Computed values

* monoclinic TaLuO$_{4}$ [No. 13]: LDA (remark: doubtful: it includes the strain energy of another functional's geometry) formation enthalpy -3.56 eV per atom
* trigonal Pb$_{3}$Sn$_{3}$C$_{4}$Ge$_{2}$ [No. 156]: rev-vdW-DF2 ρ 7.558 g/cm3, average nearest-neighbor distance 2.315 angstrom, a-axis lattice constant 3.657 angstrom, c-axis lattice parameter 22.21 angstrom, mean radius of the first coordination shell around the lead site 2.324 angstrom
* rock-salt TiN, +3.6% biaxial strain parallel to (001), zero out-of-plane strain: revPBE electronic density of states near the Fermi level (within about 0.2 eV) 0.474 states/eV per atom, mean Fermi velocity ⟨v$_{F}$⟩ 6.443 10⁵ m/s
* beta-cristobalite SiO$_{2}$ [No. 122]: PBE mean atomic volume 15.6 Å^3/atom; vs experiment: SiO2 (P3221): volume 12.56 Å³/atom (298 K, diffraction)
* tetragonal ZnCoPb$_{2}$S$_{4}$ [No. 123], P = 2 GPa: BLYP net magnetization 0.18 Bohr magnetons per atom
* rhombohedral LaKNBr [No. 160]: PBEsol conduction-band effective mass 0.43 mₑ
* In2PBr [P-6m2], on the lattice of In2PCl: rev-vdW-DF2 average nearest-neighbor distance 2.724 angstrom, avg. NN distance at the Br site (3 neighbors) 2.960 angstrom
* hexagonal TiO$_{2}$ [No. 180]: PBE a-axis lattice constant 5.756 angstrom, c-axis lattice parameter 6.324 angstrom, ρ 2.192 g/cm3, average nearest-neighbor distance 1.822 angstrom; vs experiment: TiO2 (rutile, P42/mnm): density 4.24 g/cm³ (specific gravity)
* ordered W$_{0.5}$Mo$_{0.5}$S$_{2}$, 2D sheet, uniaxially strained in-plane by +1.5%, normal to a shortest lattice vector: PBE E$_{strain}$ 2.782 meV/atom, uniaxial stress (tension positive) 1.934 N/m
* hexagonal ordered W$_{0.25}$Mo$_{0.75}$C [No. 194]: r²SCAN mean atomic volume 10.5 Å^3/atom
* rhombohedral Ni$_{3}$PtFe$_{3}$ [No. 160], under biaxial strain of -1.2% in the (0001) plane: PET-OMat-S (machine-learned potential) E$_{strain}$ 0.607 meV/atom, direction-averaged in-plane stress σ$_{ip}$ (positive for tension) -1.608 GPa
* monoclinic B$_{6}$N$_{5}$P [No. 8], under biaxial strain of -2.4% in the (001) plane: GFN1-xTB (tight binding) E$_{strain}$ 19.14 meV/atom, direction-averaged in-plane stress σ$_{ip}$ (positive for tension) -19.39 GPa
* monoclinic TiCrCN [No. 8], under biaxial strain of -1.5% in the (001) plane: r²SCAN+rVV10 net magnetization 0.00 Bohr magnetons per atom
* rhombohedral Si$_{5}$C$_{3}$Ge$_{2}$ [No. 160], under biaxial strain of +3% in the (0001) plane: PBE strain along the (0001) plane normal -2.158 %
* wurtzite AlSb [P63mc]: AM05 bulk modulus B$_{0}$ 53 GPa; vs experiment: AlSb (zincblende, F-43m): bulk modulus 58.2 GPa
* orthorhombic V$_{4}$Lu$_{3}$YO$_{16}$ [No. 21]: r²SCAN maximum spin magnetic moment on a single atom 0.000 Bohr magnetons
* rhombohedral HgCd$_{6}$Te$_{7}$ [No. 160]: revTPSS conduction-band effective mass 0.04 mₑ
* orthorhombic In$_{2}$CdSe$_{4}$ [No. 42]: r²SCAN calculated electronic band gap 1.14 eV; vs experiment: In2CdSe4 (α): band gap 1.61 eV (83 K, indirect, unpolarized, photoconductivity)
* cubic ordered Ga$_{0.5}$Al$_{0.5}$As [No. 216]: PET-MAD-S 1.6 (machine-learned potential) energy relative to the R3m ordering -0.178 meV/atom
* tetragonal In$_{4}$YN$_{5}$ [No. 87]: PBEsol conduction-band effective mass 0.11 mₑ
* stage-1 RbC$_{8}$, [010] axis strained uniaxially by +1.2%: PET-OMAD-S (machine-learned potential) mean atomic volume 13.3 Å^3/atom
* ScBCO, 2D sheet, at the lattice parameters of InBCO: PBE hole effective mass (harmonic mean over directions) 0.402 mₑ
* rhombohedral ordered Mg$_{0.5}$Zn$_{0.5}$O [No. 166]: r²SCAN calculated electronic band gap 2.98 eV; vs experiment: Mg0.5Zn0.5O (alloy): band gap 4.5 eV (film)
* Pb2SiC [Cm]: r²SCAN+rVV10 (remark: doubtful) electronic density of states near the Fermi level (within about 0.2 eV) 0.297 states/eV per atom
* orthorhombic Ta$_{7}$ZrSi$_{8}$ [No. 47]: PBEsol mean atomic volume 15.7 Å^3/atom
* GaIn$_{5}$Te$_{2}$Se$_{4}$, 2D sheet: PBEsol a-axis lattice constant 4.042 angstrom, b lattice parameter 20.95 angstrom, average nearest-neighbor distance 2.641 angstrom, thickness t measured between outermost atomic centres 5.554 angstrom, shortest Ga–X distance (X in the first shell) 2.488 angstrom, largest Ga–ligand distance in the first coordination shell 2.606 angstrom
* monoclinic In$_{4}$BP$_{5}$ [No. 8], under biaxial strain of +2% in the (001) plane: PBE (remark: doubtful: the gap is so narrow that the bands may be inverted) hole effective mass (harmonic mean over directions) 0.115 mₑ
* trigonal GaLiS$_{2}$ [No. 156]: GW (G0W0 from PBE) calculated electronic band gap 2.23 eV; vs experiment: GaLiS2 (orthorhombic Pna21): band gap 4.15 eV (single crystal, optical absorption)
* HfZrCN [R3m], -2.25% biaxial strain in the (0001) plane, other dimensions held: PBEsol average nearest-neighbor distance 2.248 angstrom, shortest Zr–X distance (X in the first shell) 2.264 angstrom, largest Zr–ligand distance in the first coordination shell 2.281 angstrom
* hexagonal ReWS$_{4}$ [No. 187], P = 4.5 GPa: LDA (VWN) electronic density of states near the Fermi level (within about 0.2 eV) 0.516 states/eV per atom, maximum spin magnetic moment on a single atom 0.000 Bohr magnetons
* monoclinic Al$_{3}$ScO$_{6}$ [No. 8], under biaxial strain of +0.5% in the (100) plane: PBE mean atomic volume 10.0 Å^3/atom
* LiAlNbP3 [Ama2]: PET-MAD-S 1.6 (machine-learned potential) (remark: doubtful: it relaxed to a cell whose proportions differ from the given one's by over 8%; without LO-TO splitting) highest Γ-point phonon frequency 410 1/cm